Computed values

MgSO3·5H2O (Cm, no. 8) was studied in r²SCAN+rVV10, where its formation enthalpy equals -1.3 eV per atom. orthoferrite YFO was studied in r²SCAN+U, where its formation enthalpy equals -2.9 eV per atom. Within r²SCAN+U+rVV10, K3NaFeCl6 (C2/m) is found to have a formation enthalpy of -1.9 eV per atom. Within r²SCAN+U, FeAsO4 (Cc) is found to have a formation enthalpy of -1.5 eV per atom. When FeAsO4 (P21/c) is measured, the formation enthalpy is -899 kJ/mol (298.15 K, calorimetry).